Computed values

hafnium oxide Hf2O (No. 58) by MACE-MPA-0 (machine-learned potential) → bulk modulus 207 GPa
(110)-oriented Hf2NbCN2 surface (No. 107), 11.2 Å film by PET-OMat-S (machine-learned potential) → surface energy 1.19 J/m²
intermetallic Ti2NbMo5 (No. 139), neutral niobium-on-molybdenum antisite (NbMo) (next to 8 Mo), 32-atom cell by SOGGA11 → density of states within about 0.4 eV of the Fermi level 1.018 states/eV per atom
MoSi2-type Ti2Pd (I4/mmm), Y substituting for Ti, 1 in 18 by DFT-r2SCAN → lattice constant a 3.130 Å, lattice constant c 10.02 Å, mean distance from the doped site to its 14 nearest neighbours 3.031 Å, change in volume per atom 2.691 %
(100)-oriented intermetallic Pt4CuGa surface (No. 12), 16.5 Å film by DFT-r2SCAN → work function 5.57 eV
barium lanthanum yttrium oxide Ba3LaY3O9 (No. 146) by DFT-r2SCAN → formation energy -3.48 eV per atom
VMoMnFeAl (No. 160), neutral manganese vacancy (Vac_Mn), 35-atom cell, from the pure elements by DFT-r2SCAN → formation energy 1.86 eV
platinum nickel germanide Pt5NiGe3 (No. 38), (010) surface, 11.5 Å film by DFT-r2SCAN → density of states within about 0.2 eV of the Fermi level 0.350 states/eV per atom
intermetallic SrMg2PtIn (No. 107) by PET-OMAD-S (machine-learned potential) → shear modulus (Hill average) 17.51 GPa, Young's modulus (Hill average) 46.80 GPa, elastic constant C11 58.65 GPa, elastic constant C12 36.68 GPa, elastic constant C13 43.54 GPa, elastic constant C33 67.32 GPa
NaLi2BiBr6 (R3), neutral Na vacancy, 40-atom cell, from the pure elements by DFT-PBEsol → formation energy 3.99 eV
intermetallic La2Pt3InGa4 (No. 21) by DFT-r2SCAN → lattice constant a 6.143 Å, lattice constant b 6.174 Å, lattice constant c 10.71 Å
cubic SrTiO3 (No. 221) by GW (G0W0 from PBE) → calculated widest gap near the Fermi level 2.853 eV, calculated gap between filled and empty levels 2.853 eV [experiment: band gap 3.25 eV (perovskite, ellipsometry)]
(11-20)-oriented O3-NaTiS2 surface (No. 166), 3.5 Å film by BEEF-vdW → work function 3.91 eV
calcium lanthanum copper silicide CaLa2Cu4Si4 (No. 71), neutral silicon vacancy (VSi) (3-fold site), 33-atom cell by r2SCAN+SOC → density of states within about 0.4 eV of the Fermi level 0.431 states/eV per atom
(0001)-oriented intermetallic MgPd4Sn2 surface (No. 166), 14.5 Å film by optB88-vdW → density of states within about 0.2 eV of the Fermi level 0.487 states/eV per atom
iron cobalt nickel boride FeCo2NiB4 (No. 6), aluminum substituting for iron (AlFe), 1 in 4 by SevenNet-l3i5 (machine-learned potential) → substitution energy 0.16 eV